DFT results

C8H4N2 (space group P21/c) | G0W0+BSE | electron–hole binding energy of the lowest direct excitonic state 1.396 eV | energy of the lowest optically active exciton 4.505 eV | refractive index n at 589 nm with electron-hole interaction 1.763
theta-Al2O3, +3.6% strain applied along the [100] axis | HSE06+BSE | electron–hole binding energy of the lowest direct excitonic state 0.557 eV | energy of the lowest optically active exciton 6.117 eV | refractive index n at 589 nm with electron-hole interaction 1.772; vs lab value: unstrained Al2O3 (R-3c): exciton binding = 0.13 eV (from a model of the critical points, by vacuum ultraviolet spectroscopy); unstrained Al2O3 (ruby, R-3c): refractive index = 1.77 (ruby)